Formula, Symmetry, Method, Atomic volume [Å^3/atom], experimental value
Ti3NbAl2, P-3m1, DFT (r2SCAN), 17, -
SrLa2O4, Fd-3m, DFT (r2SCAN), 20, -
In5Rh3Y2, Cmc21, DFT (r2SCAN), 21, -
CuSr2TeO6, I4/m, r2SCAN+U+rVV10, 12, volume = 12.49 Å³/atom (diffraction)